formula & symmetry & case & functional & remark & ω$_{max}$(Γ) [cm-1] & experimental value \\
\hline
BaYF$_{5}$ & P4/mmm & -2.25% biaxial strain in the (001) plane, other dimensions held & r²SCAN & without LO-TO splitting & 450 & - \\
ordered CdPbS$_{0.5}$Te$_{1.5}$ & P3m1 & - & GGA-PBEsol & without LO-TO splitting & 251 & - \\
hexagonal Mn$_{3}$Ge & P6$_{3}$/mmc & -2.25% uniaxial strain along [0001], other dimensions held & r²SCAN & without LO-TO splitting & 278 & - \\
Li$_{2}$NaTa$_{3}$O$_{9}$ & P-3m1 & - & r²SCAN & without LO-TO splitting & 1009 & - \\
CsHO & Cmc2$_{1}$ & +3% biaxial strain in the (001) plane, other dimensions held & MACE-MPA-0 (machine-learned potential) & doubtful; without LO-TO splitting & 3675 & - \\
C$_{2}$F$_{6}$S & P2$_{1}$/m & at 1 GPa & HSE06+D3(BJ) & without LO-TO splitting & 1884 & - \\
Ru2Cu3 & I4/mmm & - & GGA-PBEsol & without LO-TO splitting & 251 & - \\
HfSSe & C2/m & on the lattice of PtSSe & r2SCAN+rVV10 & without LO-TO splitting & 338 & - \\
HfZrSn2Te8 & I-4m2 & - & GGA-PBEsol & without LO-TO splitting & 212 & - \\
δ-AuSn & - & +0.5% uniaxial strain along [11-20] & r²SCAN & doubtful: the k-mesh, or the interpolation on it, may be too coarse; without LO-TO splitting & 156 & - \\
ScAlRh$_{2}$ & Fm-3m & - & rev-vdW-DF2 & without LO-TO splitting & 296 & - \\
Ba2ZrTiO6 & Fm-3m & - & GGA-PBEsol & without LO-TO splitting & 779 & - \\
Si2GeSn & P3m1 & - & HSE & without LO-TO splitting & 463 & - \\
ordered PbGe$_{0.25}$Sn$_{0.75}$ & P-43m & - & GGA-PBEsol & without LO-TO splitting & 168 & - \\
SrCa$_{2}$Ga$_{4}$ & Immm & +3.6% biaxial strain in the (001) plane, other dimensions held & PET-OMAD-S (machine-learned potential) & without LO-TO splitting & 186 & - \\
MnCo$_{2}$Pb$_{3}$ & Cmmm & - & SevenNet-l3i5 (machine-learned potential) & without LO-TO splitting & 182 & - \\
BaNi$_{2}$P$_{2}$ & I4/mmm & at 1.5 GPa & CHGNet 0.3.0 (machine-learned potential) & without LO-TO splitting & 276 & - \\
ordered Cd$_{0.5}$Zn$_{0.5}$S$_{0.875}$Se$_{0.125}$ & P3m1 & - & GGA-PBEsol & without LO-TO splitting & 336 & - \\
Pt3Al & Pm-3m & -0.75% uniaxial strain along [111] & MACE-MPA-0 (machine-learned potential) & without LO-TO splitting & 197 & - \\
SrAg$_{3}$Si$_{2}$ & P6/mmm & - & GGA-PBEsol & without LO-TO splitting & 271 & - \\
Ti$_{2}$AgAl$_{3}$ & Cmmm & +1.5% biaxial strain in the (010) plane & r²SCAN & without LO-TO splitting & 325 & - \\
GeCu2O4 & C2/c & +1.2% uniaxial strain along [100] & HSE & without LO-TO splitting & 806 & - \\
Zr$_{2}$SnPtSe$_{8}$ & P3m1 & +1% biaxial strain in the (0001) plane & rVV10 & without LO-TO splitting & 236 & - \\
K2TeO4 & I4/mmm & - & GGA-PBEsol & without LO-TO splitting & 701 & - \\
Cu$_{2}$SiO$_{3}$ & Cmc2$_{1}$ & +0.8% biaxial strain in the (100) plane & HSE06+D3(BJ) & without LO-TO splitting & 1149 & - \\
Lu$_{3}$CuO$_{6}$ & P-1 & +3% uniaxial strain along [100], other dimensions held & MACE-MPA-0 (machine-learned potential) & without LO-TO splitting & 589 & - \\
Cs$_{2}$KLa$_{3}$Te$_{6}$ & C2/m & - & r²SCAN & without LO-TO splitting & 142 & - \\
Cs$_{2}$Li$_{4}$Br$_{5}$Cl & I-42m & - & GGA-PBEsol & without LO-TO splitting & 377 & - \\
BP (boron phosphide) & P-6m2 & -3% uniaxial strain along [1-100] & GFN1-xTB (tight binding) & without LO-TO splitting & 975 & unstrained BP (zinc blende, F-43m): highest zone-centre phonon = 794 cm⁻¹ (300 K, Raman scattering) \\
GaP (gallium phosphide) & P4$_{2}$/mnm & - & GGA-PBEsol & without LO-TO splitting & 394 & GaP (zinc blende, F-43m): highest zone-centre phonon = 367 cm⁻¹ (Raman spectroscopy) \\
B4PAsSb2 & Pmm2 & - & LDA & without LO-TO splitting & 714 & - \\
Ba$_{2}$Mg$_{2}$P$_{2}$O & I4/mmm & - & GGA-PBEsol & without LO-TO splitting & 394 & - \\